Simulation summary

formula & symmetry & system & method & remark & result & observed \\
\hline
B$_2$NSb & #156 & -1% biaxial strain in the (0001) plane & r2SCAN & - & theoretical energy gap 0.00 eV & - \\
AlB$_2$N$_3$ & #36 & - & r2SCAN & - & electron effective mass 0.84 m_0 & - \\
CdCl2-type cobalt dichloride & - & -2.25% biaxial strain in the (0001) plane & rev-vdW-DF2 & - & wavenumber of the lowest-lying optical phonon at the Brillouin zone centre (negative if imaginary) 160.7 cm-1 & - \\
Li$_3$AgAuCl$_5$ & #44 & - & SevenNet-0 (machine-learned potential) & doubtful: it includes the strain energy of another functional's geometry & E$_f$ -1.19 eV atom⁻¹ & - \\
TiSnS$_4$ & - & sheet & PBE & doubtful & vacuum work function 6.26 eV & - \\
MnRuP$_2$ & #11 & -4.5% biaxial strain in the (100) plane & PBEsol & - & D(E) averaged from about 0.2 eV below to about 0.2 eV above E$_F$ 0.356 states/eV per atom; E(ε) − E(0) 69.72 meV per atom; ⟨σ$_∥$⟩ (tension positive) -21.42 GPa & - \\
Lu$_2$Pd$_2$Si & #127 & - & PET-OMat-S (machine-learned potential) & - & mean atomic volume 19.6 Å^3/atom & - \\
ScNbPt$_2$ & #38 & - & PBEsol & - & D(E) averaged from about 0.2 eV below to about 0.2 eV above E$_F$ 0.674 states/eV per atom; average v$_F$ 3.203 10⁵ m/s & - \\
Al4SbP3 & P-43m & on the lattice of Al4AsP3 & GFN1-xTB (tight binding) & - & Hill shear modulus 30.95 GPa; VRH-averaged elastic modulus E 82.25 GPa; elastic modulus C$_{11}$ 107.8 GPa; elastic modulus C$_{12}$ 66.06 GPa; elastic modulus C$_{44}$ 40.30 GPa; ν$_{VRH}$ 0.329 & - \\
V$_6$Co$_{16}$GeSi$_6$ & #225 & - & PBE & - & highest spin moment of any atom 0.000 Bohr magnetons & - \\
CdMgSSe & R3m & - & rSCAN & doubtful: it includes the strain energy of another functional's geometry & E$_f$ -1.16 eV atom⁻¹ & - \\
hexagonal zinc monoselenide & - & +0.75% biaxial strain in the (0001) plane & MS2 & - & electron effective mass 0.12 m_0 & unstrained ZnSe (phase not stated): electron mass = 0.17 m_e (300 K, zincblende and wurtzite not distinguished) \\
moissanite-6H (carborundum) & - & started as P63mc (form 2) & Vashishta (force field) & - & mean atomic volume 10.3 Å^3/atom & volume = 10.36 Å³/atom (6-layer polytype, diffraction) \\
Ca$_3$MnCr$_2$O$_8$ & #4 & - & PBE+U & - & cell length a 5.495 angstrom; b-axis length 5.436 angstrom; unit cell dimension c 11.32 angstrom; lattice angle β of the conventional cell 90.20 ° & - \\
SnGeO$_4$ & #150 & at 0.5 GPa & SCAN & - & electron effective mass 0.43 m_0 & - \\
LiAsO2 & R-3m & - & MACE-MPA-0 (machine-learned potential) & - & K$_0$ 70 GPa & - \\
SiGe$_7$ & #215 & -0.8% biaxial strain in the (111) plane & LDA & without LO-TO splitting & ω$_{max}$(Γ) 396 cm-1 & - \\
MgCd$_3$Zn$_2$Te$_6$ & #156 & -2% biaxial strain in the (0001) plane & PBE0@PBE & - & theoretical minimum direct band gap 2.390 eV & - \\
Al$_7$P$_4$As$_3$ & #160 & R3m order with 29% unlike pairs & PET-OMAD-S (machine-learned potential) & - & mean atomic volume 21.5 Å^3/atom & - \\
TiNbRu4Al2 & Pmm2 & - & PET-OMat-S (machine-learned potential) & - & mean atomic volume 14.9 Å^3/atom & - \\
Ce$_2$GdO$_3$ & #164 & - & PBEsol & - & K$_0$ 161 GPa & - \\
Rb$_2$CuCl$_4$ (rubidium tetrachlorocuprate(II)) & #64 & +2% biaxial strain in the (001) plane & vdW-DF-cx & - & theoretical energy gap 0.00 eV & - \\
Fe2Co3Ni3 & P-4m2 & -0.5% biaxial strain in the (001) plane & LDA & - & magnetization M 1.41 μB/atom & - \\
Ni2TlSb & Cmc21 & - & PBE & - & cell length a 8.040 angstrom; b-axis length 6.894 angstrom; unit cell dimension c 10.04 angstrom & - \\